Computed values

| Crystal | Space group | Case | Functional | Remark | Result | experiment |
|---|---|---|---|---|---|---|
| TiMoCN | R3m | - | r2SCAN meta-GGA | - | V/N 10.0 Å3/atom | - |
| Mn23C6 | #225 | at 3 GPa | r2SCAN meta-GGA | doubtful | D(E) averaged from about 0.4 eV below to about 0.4 eV above EF 0.756 states/eV per atom; spin polarization near the Fermi level 2.67 %; maximum atom-resolved spin moment 3.417 μB | - |
| FeIr2 | #12 | spin-parallel state | DFT (PBEsol) | - | maximum atom-resolved spin moment 2.066 μB; D(E) averaged from about 0.4 eV below to about 0.4 eV above EF 1.148 states/eV per atom; spin polarization near the Fermi level 10.48 % | - |
| Ir2Ni | #164 | (11-20)-plane biaxial strain: -1.5% | r2SCAN+rVV10 | - | theoretical band gap 0.00 eV | - |
| Sc2SeTe2 | #166 | (0001)-plane biaxial strain: +2.4% | sX-LDA | - | theoretical band gap 0.76 eV | - |
| SrBa2YTe4 | #10 | - | MACE-MPA-0 (machine-learned potential) | - | formation enthalpy -1.66 eV per atom | - |
| Au7Si | #225 | - | PET-OMat-S (machine-learned potential) | - | G_VRH 6.86 GPa; VRH-averaged elastic modulus E 20.24 GPa; second-order elastic constant C11 135.5 GPa; second-order elastic constant C12 129.9 GPa; second-order elastic constant C44 12.30 GPa; VRH Poisson's ratio 0.474 | - |
| scheelite-type HfGeO4 | - | - | DFT (PBEsol) | doubtful | reciprocal of the direction-averaged inverse hole effective mass 1.376 m_0 | - |
| Ti3MoB4 | R-3m | - | PET-OMat-S (machine-learned potential) | - | second-order elastic constant C44 136.7 GPa; VRH Poisson's ratio 0.298; polycrystalline longitudinal sound velocity 7.752 km s⁻¹; vt (polycrystal) 4.155 km s⁻¹; ΘD (elastic) 613.9 K | - |
| Co2AgNi5 | #3 | (001)-plane biaxial strain: +1.5%, cell clamped out of plane | PBEsol+DMFT | - | theoretical band gap 0.00 eV | - |
| Pb4HgTe5 | #139 | - | PET-MAD-S 1.6 (machine-learned potential) | - | G_VRH 19.02 GPa; VRH-averaged elastic modulus E 48.92 GPa; second-order elastic constant C11 67.02 GPa; second-order elastic constant C12 41.19 GPa; second-order elastic constant C13 14.05 GPa; second-order elastic constant C33 72.66 GPa | - |
| CoNiCu3 | #8 | - | PET-OMat-S (machine-learned potential) | - | G_VRH 65.52 GPa; VRH-averaged elastic modulus E 173.0 GPa; highest zone-center phonon frequency of the computed cell 282.2 cm⁻¹; energy relative to the I4mm ordering -0.475 meV per atom; VRH Poisson's ratio 0.320; polycrystalline longitudinal sound velocity 5.254 km s⁻¹ | - |
| Y4PtGa3 | #44 | - | r2SCAN meta-GGA | - | D(E) averaged from about 0.2 eV below to about 0.2 eV above EF 0.613 states/eV per atom | - |
| Mn4GeC2As | P-6m2 | - | DFT (PBEsol) | - | D(E) averaged from about 0.2 eV below to about 0.2 eV above EF 0.612 states/eV per atom; spin polarization near the Fermi level -27.39 %; maximum atom-resolved spin moment 1.677 μB | - |
| ScNiC2 | #129 | - | vdW-DF3-opt1 | - | theoretical band gap 0.00 eV | - |
| AgSnBi2Te4 | #10 | at 4 GPa | r2SCAN meta-GGA | - | maximum first-shell Bi–neighbour separation r_max 3.167 angstrom; relative volume change -6.759 % | - |
| ScSb | #194 | - | revTPSS | - | V/N 25.4 Å3/atom | ScSb (Fm-3m): volume = 24.87 Å³/atom (diffraction) |
| alpha-PbO2-type SnO2 | - | - | revPBE0 | - | theoretical band gap 3.96 eV | SnO2 (Pbcn): band gap = 3.74 eV (film, optical transmission) |
| MgAg2SiTe4 | #121 | -1.5% uniaxial strain parallel to [110] | DFT (PBEsol) | - | reciprocal of the direction-averaged inverse hole effective mass 0.200 m_0; strain energy per atom 0.878 meV per atom; stress along the uniaxial loading direction (positive for tension) -0.608 GPa | - |
| TiFe2In | #123 | - | MS0 | doubtful | D(E) averaged from about 0.2 eV below to about 0.2 eV above EF 0.506 states/eV per atom; average electron speed at the Fermi level 4.158 10⁵ m/s; spin polarization near the Fermi level 9.64 %; maximum atom-resolved spin moment 2.333 μB | - |
| SrVMnP2 | #119 | - | rVV10 | doubtful | V/N 18.5 Å3/atom | - |
| Ti2Nb4Ni9 | Cm | - | MACE-MPA-0 (machine-learned potential) | - | formation enthalpy -0.20 eV per atom | - |
| C52H46O4 | #2 | at 1 GPa | non-SCC DFTB+LJ (tight binding) | - | theoretical minimum direct energy gap 2.238 eV | - |
| LaIrPb2 | Cmcm | - | optB86b-vdW | doubtful: it includes the strain energy of another functional's geometry | formation enthalpy -0.28 eV per atom | - |